* SrCuAs, (11-20) thin film, around 8 Å in thickness, indices relative to the ordered structure's axes, outermost As exchanged for P: DFT-PBEsol ionization energy 3.2 eV
* VMo(311) surface (space group Fd-3m), 11.0-Å-thick slab: hybrid DFT (HSE06) work function 3.7 eV
* PtPd<sub>12</sub>Bi<sub>3</sub> (space group P4/mmm), neutral platinum-on-bismuth antisite defect (site 2 of 2), 32-site supercell: optB88-vdW density of states within about 0.4 eV of the Fermi level 0.956 states/eV per atom
* CeRu4Sn6 (space group I-42m): SevenNet-0 (machine-learned potential) volume 22 Å³ per atom
* Rb<sub>2</sub>MgHF<sub>3</sub>, (100) thin film, thickness ≈ 10 Å, indexed as {100} in the underlying tetragonal cell, Tl substituted for the outermost Rb: hybrid DFT (HSE06) ionization energy 5.8 eV
* HfW<sub>3</sub>C<sub>4</sub> (space group P-1), zirconium-for-tungsten substitution (site 2 of 2), site fraction 1/12: SCAN+rVV10 (remark: doubtful: the cells may differ in a second way, such as a distortion that only some of them made, so their differences needn't come from the stated change) density of states within about 0.4 eV of the Fermi level 0.275 states/eV per atom
* copper metavanadate (space group P-1): EV93 largest spin moment on one atom 0.582 μB; vs expt.: ordered moment = 0.7 μB (triclinic, for Cu, 0 K, powder neutron diffraction with NMR extrapolation)
* Cd<sub>8</sub>O<sub>2</sub>Se<sub>5</sub>S (space group P1): hybrid DFT (HSE06) density 5.669 g/cm³, mean distance to the nearest neighbour 2.376 Å, lattice constant a 6.713 Å, lattice constant b 7.162 Å, lattice constant c 8.275 Å, mean distance from S to its 4 nearest neighbours 2.559 Å
* monoclinic zirconia(110) surface (space group P2<sub>1</sub>/c), 10.9-Å-thick slab: DFT-PBEsol ionization energy 5.9 eV
* ferroelectric lithium niobate (space group R3c), hafnium-for-lithium substitution, site fraction 1/8: r2SCAN+D3(BJ)-ATM net spin moment of the cell 3 μB, largest spin moment on one atom 0.260 μB
* BaMgAsH(101) surface (space group P4/nmm), 11.9-Å-thick slab: DFT (r2SCAN) electron affinity 3.0 eV
* Mn2CuAs2O8 (space group P-1), (001) surface, 18.5 Å film: PET-OMat-S (machine-learned potential) surface energy 0.3 J/m²
* CaY<sub>2</sub>Ru(110) surface (space group P4/mmm), 7.2-Å-thick slab: hybrid DFT (HSE06) (remark: doubtful: it includes the strain energy of another functional's geometry) surface energy 1.0 J/m²
* tribarium tungstate(010) surface (space group C2/m), 12.1-Å-thick slab: PET-MAD-S 1.6 (machine-learned potential) surface energy 0.7 J/m²
* NaLaC2O6 (space group Pmc21), Ba substituting for La, 1 in 4: DD-r2SCANH calculated widest gap near the Fermi level 6.346 eV, calculated gap between filled and empty levels 1.546 eV, net spin moment of the cell 1 μB, largest spin moment on one atom 0.277 μB
* Ru<sub>2</sub>B<sub>3</sub> (space group P6<sub>3</sub>/mmc), palladium-for-ruthenium substitution, 25% Pd-doped: DFT (r2SCAN) lattice constant a 2.943 Å, lattice constant c 12.78 Å, mean distance from the doped site to its 7 nearest neighbours 2.255 Å, change in volume per atom 2.462 %
* Ag2CuSn (space group Pmmn): DFT (r2SCAN) density of states within about 0.2 eV of the Fermi level 0.275 states/eV per atom
* ordered HfVSi<sub>0.25</sub>Ge<sub>0.75</sub> (space group Amm2): DFT (r2SCAN) volume 16 Å³ per atom
* θ-alumina (space group C2/m), rhenium-for-aluminum substitution (4-fold site), 12.5% Re-doped: HSE12 calculated widest gap near the Fermi level 3.120 eV, calculated gap between filled and empty levels 3.120 eV, net spin moment of the cell 2 μB, largest spin moment on one atom 1.134 μB; vs expt.: undoped Al2O3 (θ, C2/m): band gap = 7.4 eV
* Sc<sub>3</sub>AgIn<sub>2</sub> (space group P-3m1), cadmium-for-silver substitution, site fraction 1/6: hybrid DFT (HSE06) substitution energy 0.0 eV
* La<sub>3</sub>AlO(100) surface (space group Cmcm), 5.7-Å-thick slab: hybrid DFT (HSE06) calculated band gap 0.0 eV
* Mg<sub>2</sub>CdZn<sub>3</sub>Te<sub>6</sub> (space group P1), neutral zinc vacancy defect (site 2 of 3), 24-site supercell: PBEsol+D3(BJ) (remark: doubtful: the moment doesn't fit the electron count, so bands are partly filled on this k-mesh) net spin moment of the cell 1.217 μB, largest spin moment on one atom 0.131 μB
* RuCo<sub>2</sub>Ni (space group R3m): DFT-PBEsol magnetic moment 0.8 μB per atom
* KTaO3 (space group Pm-3m): DFT (LDA) calculated widest gap near the Fermi level 2.032 eV, calculated gap between filled and empty levels 2.032 eV; vs expt.: band gap = 3.5 eV (powder, diffuse reflectance)
* FePt<sub>5</sub>Ni<sub>6</sub> (space group Immm): PET-OMat-S (machine-learned potential) volume 13 Å³ per atom
* BaRh<sub>2</sub>F<sub>12</sub> (space group P-1), nanosheet, 2-layer stack: r2SCAN+D3(BJ) electron affinity 8.6 eV
* Fe<sub>5</sub>Pb (space group P2/m): SOGGA density of states within about 0.4 eV of the Fermi level 0.879 states/eV per atom, spin polarisation near the Fermi level -18.66 %, largest spin moment on one atom 2.555 μB
* NaPoSe<sub>2</sub>(110) surface (space group I4<sub>1</sub>/amd), 8.4-Å-thick slab: DFT (r2SCAN) electron affinity 4.1 eV
* Sc3Mn2PdGe3 (space group Amm2), (010) surface, 22.5 Å film: DFT (r2SCAN) (remark: not the ground state; doubtful) work function 3.4 eV
* In<sub>3</sub>AlN<sub>3</sub>P(11-20) surface (space group P3m1), 5.3-Å-thick slab: hybrid DFT (HSE06) calculated smallest direct gap 1.530 eV
* Sc<sub>2</sub>Bi<sub>2</sub>Sb<sub>2</sub>Te<sub>9</sub>, neutral antimony-on-tellurium antisite defect (site 8 of 9) in a sheet, 30-atom supercell, referenced to the pure elements: r2SCAN+rVV10+SOC (remark: doubtful: it includes the strain energy of another functional's geometry) formation energy 1.0 eV
* TiMo<sub>6</sub>Al (space group C2/m), neutral molybdenum vacancy defect (next to 1 Al, 10 Mo and 3 Ti), 24-atom supercell, referenced to the pure elements: TM (remark: doubtful: it includes the strain energy of another functional's geometry) formation energy 3.9 eV